DFT results

| compound | symmetry | case | functional | remark | volume [Å^3/atom] | measured |
|---|---|---|---|---|---|---|
| Al$_{3}$GaAs$_{4}$ | P-43m | biaxial ε$_{∥}$ = -2.25%, (111) plane | r²SCAN | - | 22.2 | - |
| barium hafnium sulfide | P3m1 | - | DFT-LDA | - | 23.6 | - |
| RuCu | R-3m | - | GGA-PBEsol | - | 12.6 | - |
| MgZn$_{2}$O$_{3}$ | P3m1 | ordered P3m1 structure with 33% unlike-atom pairs | rigid-ion Morse (force field) | - | 11.8 | - |
| CaSrSn$_{2}$O$_{6}$ | P4/mmm | at p = 12 GPa | GGA-PBEsol | - | 12.4 | - |
| B20 osmium monosilicide | - | - | MACE-MPA-0 (machine-learned potential) | - | 13.5 | volume 13.22 Å³/atom (diffraction) |
| MgZnO$_{2}$ | P3m1 | biaxial ε$_{∥}$ = -1.5%, (0001) plane | GGA-PBE | - | 12.2 | - |
| SnSO$_{5}$ | Pnma | - | GGA-PBE | - | 15.6 | - |
| Ga$_{3}$PAs$_{2}$ | P3m1 | - | GGA-PBE | - | 22.7 | - |
| Ga$_{4}$AlP$_{5}$ | I-4m2 | - | GFN1-xTB (tight binding) | - | 22.3 | - |
| FeGa2Te4 | P-42m | +3% biaxial strain in the (001) plane | GGA-PBEsol | not the ground state | 29.9 | - |
| cooperite (platinum monosulfide) | - | biaxial ε$_{∥}$ = +3%, (100) plane | DFT-LDA | - | 18.4 | unstrained PtS (P42/mmc): volume 18.36 Å³/atom (diffraction) |
| GeSi$_{2}$N$_{4}$ | Pm | at p = 5 GPa | GFN1-xTB (tight binding) | - | 11.5 | - |
| AsTaO$_{4}$ | Cmmm | at p = 1.5 GPa | GGA-PBEsol | - | 11.9 | - |
| AuGaSe2 | P3m1 | - | SevenNet-l3i5 (machine-learned potential) | - | 26.7 | - |
| rock-salt NbC | Fm-3m | - | GGA-PBEsol | - | 11.0 | volume 11.16 Å³/atom (diffraction) |